First-principles data

* Ni2GeSi(010) surface in No. 11, d_slab = 3.4 Å: PBEsol surface energy 1.72 J/m²
* bismuth telluride (Bi2Te3) in No. 166, two-dimensional (2D) nanosheet, 2 ML: LDA cleavage energy 0.30 J/m²
* Si6Ge2CSn3 in No. 8: r2SCAN density 4.331 g/cm³, mean distance to the nearest neighbour 2.321 Å, lattice constant a 14.81 Å, lattice constant b 3.863 Å, lattice constant c 9.518 Å, β of the conventional cell 106.3 °
* Th2Zn in No. 140: PBEsol calculated band gap 0.00 eV
* FeCu in No. 123: PBE net moment 1.34 μB per atom [experiment: FeCu (alloy, Fm-3m): saturation moment per atom 1.162 μB (0 K, saturation magnetization)]
* MnCoPdNi(110) surface in No. 25, d_slab = 4.3 Å: PBE density of states within about 0.2 eV of the Fermi level 1.085 states/eV per atom, spin polarisation near the Fermi level -65.54 %, largest spin moment on one atom 3.806 μB
* HfTaNbC3(010) surface in No. 44, d_slab = 6.7 Å: r2SCAN mean distance to the nearest neighbour 2.189 Å, distance between the film's outermost nuclei 4.609 Å, shortest distance between two atoms 2.089 Å
* W3Ge2Si4(001) surface in No. 12, d_slab = 9.0 Å: PBEsol density of states within about 0.2 eV of the Fermi level 0.526 states/eV per atom
* CdHg3SeSTe2 in Cm: Stillinger-Weber (force field) volume 29.9 Å³ per atom
* PdNiSi in No. 157, Ga dopant on a Si site (next to 3 Ni and 6 Pd), 1 of 9 replaced: optB88-vdW density of states within about 0.4 eV of the Fermi level 0.278 states/eV per atom
* CdHg2Te3(11-20) surface in No. 156, d_slab = 9.2 Å: PBEsol electron affinity 4.19 eV
* arsenopyrite-type RuSbTe(001) surface, d_slab = 6.1 Å: SevenNet-l3i5 (machine-learned potential) surface energy 0.65 J/m²